- Ba5Zn4Ga (P4/mmm): PBEsol theoretical band gap 0.00 eV
- NbNi2Sn (Fm-3m), (110) surface, 6.5 Å film: GAM theoretical band gap 0.00 eV; vs expt.: bulk NbNi2Sn (Fm-3m): band gap = 0 eV (a metal, no gap)
- Fe₄PdPt₄ (#139): HSE06 theoretical band gap 0.00 eV
- PdPtSn₄ (#123): LAK theoretical band gap 0.00 eV